Simulation summary

* hcp Ru (P63/mmc), at 8 GPa: r2SCAN (remark: without LO-TO splitting) highest zone-center phonon 276 cm⁻¹
* GeSe₂ (germanium(IV) selenide) (Fdd2), +1.5% (001) biaxial strain: PBE electron effective mass 0.30 electron masses
* Au2AgSn (P-6m2), -2% biaxial strain in the (0001) plane: LDA density of states within about 0.2 eV of the Fermi level 0.424 states/eV per atom, mean in-plane stress, positive in tension -1.303 GPa
* FeCoNi₂B₂ (Fmm2): MACE-MPA-0 (machine-learned potential) volume 8.8 Å³ per atom
* W₂MoO₉ (Cmmm): PBE calculated smallest direct gap 1.077 eV
* Fe₃MnPtNi (P4mm), -1.5% (001) biaxial strain: PBEsol (remark: doubtful) lattice constant a 2.521 Å, lattice constant c 10.78 Å, density 11.55 g/cm³, mean distance to the nearest neighbour 2.476 Å, shortest distance from Ni to its first shell of neighbours 2.478 Å, longest distance from Ni to its first shell of neighbours 2.521 Å
* body-centered cubic elemental tantalum, -1% (001) biaxial strain: CHGNet 0.3.0 (machine-learned potential) volume 18.3 Å³ per atom; vs expt.: unstrained Ta (Im-3m): volume = 18.01 Å³/atom (diffraction)
* BaSrTa2O6 (P4/mmm): PBEsol lattice constant a 4.053 Å, lattice constant c 8.102 Å, density 8.518 g/cm³, mean distance to the nearest neighbour 2.185 Å
* Ba₃In₂O₃S₃ (Imm2): r2SCAN lattice constant a 4.210 Å, lattice constant b 4.931 Å, lattice constant c 24.95 Å, density 5.038 g/cm³, mean distance to the nearest neighbour 2.418 Å
* HfZr₃O₈ (Pmmm): MS2 calculated smallest direct gap 3.746 eV
* CdO (Fm-3m): PET-MAD-S 1.6 (machine-learned potential) volume 13.0 Å³ per atom; vs expt.: volume = 12.95 Å³/atom (diffraction)
* Cd₂ZnS₂Se (P3m1), +2.4% [112̄0] uniaxial strain: PBE calculated band gap 0.95 eV
* InS (C2/m), +1% biaxial strain in the (001) plane, other dimensions held: PBE+D3(BJ) calculated band gap 0.70 eV; vs expt.: unstrained InS (orthorhombic, Pnnm): band gap = 2.11 eV (single crystal, 10 K, optical absorption)
* TiReSi (P6̄2m), +2% [0001] uniaxial strain: r2SCAN volume 14.4 Å³ per atom
* NaNO2 (Imm2), +1% uniaxial strain along [010]: PBE+D3 electron effective mass 3.03 electron masses
* BiSbTe3 (C2/m), C2/m order with 67% unlike pairs: MACE-MPA-0+D3(BJ) (machine-learned potential) volume 32.8 Å³ per atom
* MoMnNi₂ (P4/mmm): SevenNet-0 (machine-learned potential) (remark: not the ground state; doubtful: it relaxed to a cell whose proportions differ from the given one's by over 8%) elastic constant C44 88.73 GPa, Poisson's ratio (Hill average) 0.379
* GaLu₃O₆ (R3): PBE calculated band gap 3.63 eV
* hcp elemental lithium (P6₃/mmc), +2.4% (112̄0) biaxial strain: MEAM (force field) volume 21.9 Å³ per atom; vs expt.: unstrained Li (P63/mmc): volume = 21.34 Å³/atom (78 K, diffraction)
* MgSiN2 (P3m1): PBE elastic constant C33 313.4 GPa, elastic constant C44 59.82 GPa, Poisson's ratio (Hill average) 0.268, longitudinal speed of sound in a polycrystal 9.281 km/s, transverse speed of sound in a polycrystal 5.223 km/s, elastic Debye temperature 775.9 K; vs expt.: MgSiN2 (Pna21): Poisson's ratio = 0.246 (powder), longitudinal speed of sound = 10.33 km/s (polycrystal), transverse speed of sound = 5.99 km/s (polycrystal), Debye temperature = 900 K (polycrystal, from elastic constants)
* SiGe₅N₈ (Pm), -3% (010) biaxial strain: PBE+D3(BJ) calculated band gap 2.86 eV
* MoZr5N6 (P-6m2): SCAN (remark: doubtful: it includes the strain energy of another functional's geometry) formation energy -1.62 eV per atom
* VNbCP (P6̄m2), -2.4% (101̄0) biaxial strain: PBEsol density of states within about 0.2 eV of the Fermi level 0.378 states/eV per atom, energy relative to the unstrained cell 20.74 meV/atom, mean in-plane stress, positive in tension -11.73 GPa
* PbHfN₂ (P3m1): PBE+D3(BJ) (remark: doubtful) static dielectric constant 11.7